Computed values

crystal; symmetry; system; functional; remark; result; measured
magnesium vanadium chromium oxide MgVCrO4; Imma, No. 74; -; DFT (PBEsol); -; "cell parameter a 5.809 Å; b-axis lattice constant 5.962 Å; cell length c 8.290 Å"; -
intermetallic La2Ni2Ga3Al; Cmmm, No. 65; -; DFT (PBE); -; "density of electronic states g(E) within roughly 0.2 eV on either side of the Fermi level 0.751 states/eV per atom; isotropic shear modulus μ (Hill approximation) 43.63 GPa; polycrystalline Young's modulus (Hill) 111.3 GPa"; -
CdHgSSe(11-20); R3m, No. 160; 6.5 Å slab; HSE06 hybrid DFT; -; electron affinity (EA) 4.2 eV; -
bismuth oxytelluride; I4/mmm, No. 139; neutral Bi vacancy defect (VBi), supercell size: 25 atoms, reference: pure elements; PET-OMat-S (machine-learned potential); -; formation enthalpy 2.5 eV; -
zirconium titanium carbide Zr4TiC5; C2/m, No. 12; (100) surface, 19.0 Å slab; r2SCAN meta-GGA; doubtful: it includes the strain energy of another functional's geometry; surface energy per unit area 3.8 J m-2; -
Ti3Nb2C2N3; Imm2, No. 44; -; DFT (PBEsol); -; formation energy per atom -1.3 eV/atom; -
antimony arsenide; R3m, No. 160; neutral As vacancy defect (VAs), 32-atom simulation cell, As-rich chemical potentials; DFT (PBEsol); -; formation enthalpy 1.4 eV; -
rock-salt lutetium bismuthide(001); Fm-3m, No. 225; 12.5 Å slab; MACE-MPA-0 (machine-learned potential); -; surface energy per unit area 0.4 J m-2; -
tantalum tungsten nitride TaWN2; Pmm2, No. 25; -; PET-MAD-S 1.6 (machine-learned potential); -; volume 10 Å³ per atom; -
MoSiC2; P3m1; -; vdW-DF; doubtful; density of electronic states g(E) within roughly 0.2 eV on either side of the Fermi level 0.281 states/eV per atom; -
alpha-SnO; P4/nmm; -; r2SCAN+rVV10; -; "C33 40.45 GPa; C44 31.89 GPa; ν_VRH 0.219"; -
HfTiCl8; P2; -; PBE+D3(BJ); -; "cell parameter a 6.062 Å; b-axis lattice constant 7.343 Å; cell length c 6.232 Å"; -
NaSnP; P63mc; (11-20) surface, 3.9 Å film; DFT (PBEsol); doubtful: it includes the strain energy of another functional's geometry; surface energy per unit area 0.6 J m-2; -
gold tin antimonide AuSn2Sb2; Aea2, No. 41; -; DFT (PBEsol); -; "cell parameter a 6.567 Å; b-axis lattice constant 12.07 Å; cell length c 6.406 Å; mass density 8.869 g/cm³; mean nearest-neighbor separation 2.877 Å; minimum nearest-neighbour distance 2.873 Å"; -
indium gallium sulfide InGaS2; P6_3mc, No. 186; 2D sheet, 1-layer; PET-OMat-S+D3(BJ) (machine-learned potential); -; formation energy per atom -0.6 eV/atom; -
intermetallic MoAl12; Im-3, No. 204; neutral H at an interstitial site (H_i), 26-atom simulation cell, Mo-rich chemical potentials; PET-OMAD-S (machine-learned potential); -; formation enthalpy 0.1 eV; -
intermetallic Fe2Ni; Immm, No. 71; neutral N at an interstitial site (N_i), 27-atom supercell; DFT (PBEsol); -; "density of electronic states g(E) within roughly 0.4 eV on either side of the Fermi level 1.067 states/eV per atom; spin polarisation of the electronic states near the Fermi level -31.82 %; total spin moment per cell 48.72 Bohr magnetons; max. atomic spin moment ms 2.557 Bohr magnetons"; -
Al3P2As(010); Imm2, No. 44; 5.9 Å slab; DFT (PBEsol); -; surface energy per unit area 1.0 J m-2; -
hafnium tin oxide HfSn3O8; C2/m, No. 12; neutral O vacancy defect (VO) (site 3 of 3), 36-atom supercell; DFT (PBEsol); -; "avg. 1NN radial relaxation around the defect (+ outward, − inward) -0.062 Å; maximum atomic displacement in the host lattice 0.313 Å"; -
tantalum(IV) sulfide; R-3m, No. 166; 2D sheet, 3-layer stack; vdW-DF2; -; E_vac − EF 5.5 eV; TaS2 (P63/mmc): work function = 5.6 eV
manganese cobalt boride Mn2Co21B6; Fm-3m, No. 225; neutral Co vacancy defect (VCo) (12-fold site), 29-atom supercell; DFT (PBE); -; "density of electronic states g(E) within roughly 0.4 eV on either side of the Fermi level 1.125 states/eV per atom; spin polarisation of the electronic states near the Fermi level -31.36 %; total spin moment per cell 26.91 Bohr magnetons; max. atomic spin moment ms 2.839 Bohr magnetons"; -
tantalum niobium nitride TaNbN2; P-6m2, No. 187; -; PET-OMat-S (machine-learned potential); -; volume 11 Å³ per atom; -
CoNiSi4; -; (100) film, about 8 Å thick ({110} on the underlying cubic axes); DFT-LDA; -; density of electronic states g(E) within roughly 0.2 eV on either side of the Fermi level 0.406 states/eV per atom; -
cobalt palladium silicide Co3PdSi4; R3, No. 146; Ga replacing Co (GaCo), site fraction 1/12; r2SCAN meta-GGA; doubtful: it includes the strain energy of another functional's geometry; ΔE_sub 3.1 eV; -
hafnium titanium silicide HfTiSi2; P2_1/m, No. 11; (010) surface, 3.7 Å slab; DFT (PBE); -; E_vac − EF 4.1 eV; -
face-centered cubic ruthenium metal; -; neutral O at an interstitial site (O_i), 27-atom supercell; DFT (PBE); -; density of electronic states g(E) within roughly 0.4 eV on either side of the Fermi level 1.022 states/eV per atom; -
Bi2SeTe2; R3m; sheet, 2 layers; optB88-vdW; -; cleaving energy 0.4 J m-2; -
intermetallic Mo4Ag; Fmmm, No. 69; -; DFT (PBE); -; volume 16 Å³ per atom; -
IrNi3Ge2Si2; Pm, No. 6; As replacing Si (AsSi) (6-fold site), As doping level: 12.5%; DFT (PBEsol); -; "cell parameter a 5.304 Å; b-axis lattice constant 3.405 Å; cell length c 5.843 Å; mean dopant-site bond length (CN = 6) 2.458 Å; volume change per atom 0.717 %"; -
P-gold monobromide; -; 2D sheet, 3-layer stack; r2SCAN+D3(BJ); -; electron affinity (EA) 3.5 eV; -
hafnia; Pca2_1, No. 29; neutral O vacancy defect (VO) (4-fold site), 24-atom supercell; PBE0; -; computed HOMO-LUMO gap 3.075 eV; -
SiTeS; I2_12_12_1, No. 24; -; DFT (PBE); -; "mass density 3.532 g/cm³; mean nearest-neighbor separation 2.297 Å; cell parameter a 5.792 Å; b-axis lattice constant 6.429 Å; cell length c 9.482 Å; mean S–neighbor distance (2 nearest neighbors) 2.182 Å"; -